PBEsol run on Ca2 Ge1 [Fm-3m] finished: calculated band gap = 0.50 eV
GLLB-SC run on Ge1 Li8 O6 [R-3], (0001) in-plane biaxial strain of -0.8% finished: calculated band gap = 7.33 eV
LDA run on 24R-SiC [R3m], +1.2% shear deformation between [0001] and [1-100] finished: calculated band gap = 1.58 eV; vs experiment: unstrained SiC (24R, R3m): band gap 2.73 eV (indirect, exciton energy gap (exciton binding energy not added), low temperature, optical absorption and luminescence)
PBEsol run on Co1 Fe2 Ni1 [P4/mmm], (001) in-plane biaxial strain of +0.5% finished: calculated band gap = 0.00 eV
MS2 run on Bi2 Br2 Nb1 Sb1 [P-6m2], fixed SbNbBi2I2 cell finished: calculated band gap = 0.00 eV
GW (G0W0 from PBE) run on Al1 Ga1 P1 Sb1 [R3m], (10-10) in-plane biaxial strain of +1.5% finished: calculated band gap = 0.75 eV
rev-vdW-DF2 run on Ga1 I1 In1 P1 [P4mm] finished: calculated band gap = 0.00 eV
SCAN run on Al3PAs2 [Cm] finished: calculated band gap = 1.76 eV
HSE06 run on Au1 Br6 Na2 Y1 [Fm-3m] finished: calculated band gap = 2.88 eV
HSE06 run on Sb2 Se2 Te1 [R-3m], (0001) in-plane biaxial strain of -2% finished: calculated band gap = 0.42 eV
HSE06 run on Ba1 Hf1 O7 Sn2 [Imma], fixed BaHfTi2O7 cell finished: calculated band gap = 4.38 eV
GLLB-SC run on BO2N, sheet, +1% uniaxial strain in its plane, at right angles to a shortest lattice vector finished: calculated band gap = 1.83 eV
LAK run on In5GaAl2N8 [Cm] finished: calculated band gap = 1.25 eV
optB86b-vdW run on Cu1 Li1 S2 [Pnnm], fixed LiAgS2 cell finished: calculated band gap = 0.37 eV
HSE06@PBE run on F6 P1 Rb1 [R-3] finished: calculated band gap = 9.98 eV
PBE run on Cd1 Mg1 O4 Zn2 [P3m1], (0001) in-plane biaxial strain of -1.5% finished: calculated band gap = 0.40 eV
PBE run on CGeSi14 [P-42m] (remark: doubtful: the gap is so narrow that the bands may be crossed or inverted) finished: calculated band gap = 0.09 eV
GW (G0W0 from PBEsol) run on beta-GaSe, (0001) in-plane biaxial strain of -2.25% finished: calculated band gap = 2.02 eV; vs experiment: unstrained GaSe (P63/mmc): band gap 2.0 eV
PBEsol0 run on cubic AlN [F-43m], external pressure of 3 GPa finished: calculated band gap = 5.25 eV; vs experiment: AlN (zincblende, F-43m) at ambient pressure: band gap 5.34 eV
GW (G0W0 from PBEsol) run on Ga4 S1 Se2 Te1 [P3m1] finished: calculated band gap = 1.05 eV
PBEsol0 run on Be3ZnSSe3 [R3m] finished: calculated band gap = 4.08 eV
PBE run on Cd1 Hg4 S5 [P3m1] finished: calculated band gap = 0.00 eV
PBEsol run on Al4PAs3 [Cm], -0.75% biaxial strain in the (001) plane finished: calculated band gap = 1.54 eV
HSE06@PBE run on Br1 Cl2 Cs3 I1 Na1 [P4/mmm] finished: calculated band gap = 4.55 eV
r²SCAN run on Ag8 S1 [Immm], input structure: Imm2 finished: calculated band gap = 0.00 eV
PBE run on ScAlN2 [R-3m], +3.6% biaxial strain in the (10-10) plane, other dimensions held finished: calculated band gap = 0.57 eV
PW91 run on As2 In3 P1 [Imm2] (remark: doubtful: so small a gap may close between the k-points) finished: calculated band gap = 0.09 eV; vs experiment: As2 In3 P1 (alloy, F-43m): band gap 0.7 eV (0 K, transmission edge and photoluminescence)
HSE06 run on cubic perovskite PbSnO3 [Pm-3m], at 5 GPa finished: calculated band gap = 3.45 eV; vs experiment: PbSnO3 (Fd-3m) at ambient pressure: band gap 2.8 eV (powder, UV-vis diffuse reflectance)
GW (G0W0 from PBE) run on Cd1 Te2 Zn1 [P-4m2] finished: calculated band gap = 1.91 eV
HSE06@PBE run on Ag1 Li1 O6 Sb2 [R32] (remark: doubtful: the step to a band edge, which was taken from another method's bands, may not hold here) finished: calculated band gap = 1.32 eV
vdW-DF-cx run on Ga1 P1 finished: calculated band gap = 1.57 eV; vs experiment: band gap 2.2 eV (zincblende, 300 K)
rev-vdW-DF2 run on Pb3 Se1 Te2 [P-6m2], fixed Ca3SeTe2 cell finished: calculated band gap = 0.17 eV